| formula | symmetry | system | theory | remark | result | experimental value |
|---|---|---|---|---|---|---|
| Cd2 Hg1 S3 | P3m1 | - | PET-OMAD-S (machine-learned potential) | - | Hill shear modulus 16.07 GPa; aggregate Young's modulus Y (VRH) 44.25 GPa; C11 87.05 GPa; C12 48.90 GPa; C13 43.48 GPa; C33 91.84 GPa | - |
| C2H10BN | P21/c | at 3 GPa | B1WC | - | calculated minimum direct band gap 7.769 eV | - |
| F6 N1 O2 Pt1 | Cmmm | pressure: 6 GPa | HSE06+D3(BJ) | - | maximum site-projected spin moment 0.562 μB | - |
| C12H12Br2Cl2CuN2 | P-1 | under biaxial strain of +1.5% in the (001) plane | HSE06+D3 | - | calculated band-gap energy 2.9 eV | - |
| titanium monoantimonide | P2_13 | - | PET-OMat-S (machine-learned potential) | - | V/N 20 Å3/atom | TiSb (P63/mmc): volume 22.91 Å³/atom (diffraction) |
| Ge1 Ir4 La2 Si3 | P-4m2 | - | DFT-HSE06 | doubtful: it includes the strain energy of another functional's geometry | enthalpy of formation -1.1 eV/atom | - |
| Ba1 F6 Re1 | R-3m | - | AM05 | - | maximum site-projected spin moment 1.413 μB | - |
| Mo1 O12 W3 | Pmmm | - | DFT-PBEsol | - | softest optical mode frequency at q = 0 (negative if unstable) -381.9 1/cm | - |
| Nb1 Zn6 Zr1 | Amm2 | - | vdW-DF2 | - | DOS within ~0.4 eV of E_F 0.538 states/eV per atom | - |
| Li2 Pd1 S2 | Cmc2_1 | - | vdW-DF3-opt1 | - | average electron effective mass 0.64 mₑ | - |
| Fe1 H4 K2 O10 S2 | P-1 | - | PBEsol+U | - | maximum site-projected spin moment 3.666 μB | - |
| C10H6As4O4 | Fmmm | - | DFT-r2SCAN | doubtful: it includes the strain energy of another functional's geometry | enthalpy of formation -0.1 eV/atom | - |
| rock-salt ZrC | Fm-3m | - | SCAN | - | V/N 13 Å3/atom | volume 12.98 Å³/atom (298 K, diffraction) |
| Hg3ZnS2Se2 | Cmm2 | - | DFT-PBEsol | - | enthalpy of formation -0.3 eV/atom | - |
| NiAs-type CrS | P63/mmc | on the lattice of NbS | WC | - | magnetic moment 1.5 μ_B/atom | - |
| Al2 La6 N1 O1 | Fm-3m | - | DFT-HSE06 | - | calculated band-gap energy 0.0 eV | - |
| tetrafluorogermane | C2/c | - | HSE06+D3(BJ) | - | calculated band-gap energy 8.3 eV | - |
| Co5Al3 | Cmmm | - | DFT-r2SCAN | doubtful | enthalpy of formation -0.4 eV/atom | - |
| HfSn2TiS8 | C2/m | - | r²SCANh | - | calculated band-gap energy 1.0 eV | - |
| Ag4 Cd1 Sc5 | P4/mmm | - | r²SCAN-L | - | enthalpy of formation -0.2 eV/atom | - |
| In7Te | Fm-3m | -0.75% uniaxial strain along [110] | MACE-MPA-0 (machine-learned potential) | - | elastic strain energy 0.056 meV atom⁻¹; axial stress under uniaxial loading (tensile positive) -0.080 GPa | - |
| Cr1 Ru1 Ti2 | Fm-3m | - | DFT-PBEsol | - | DOS within ~0.2 eV of E_F 1.072 states/eV per atom; average band velocity magnitude at E_F 3.522 10⁵ m/s; electron spin polarization in an energy window around E_F -56.27 %; maximum site-projected spin moment 1.437 μB | - |
| Fe3 Mn2 Ni1 Pt2 | Pmm2 | - | DFT-PBEsol | not the ground state; doubtful | DOS within ~0.2 eV of E_F 1.286 states/eV per atom; electron spin polarization in an energy window around E_F -17.29 % | - |
| Bi1 Co2 Cu2 In2 Sb1 | P1 | ordered, space group P1, 50% unlike pairs | SevenNet-l3i5 (machine-learned potential) | - | ΔE vs. Pm order -6.767 meV atom⁻¹ | - |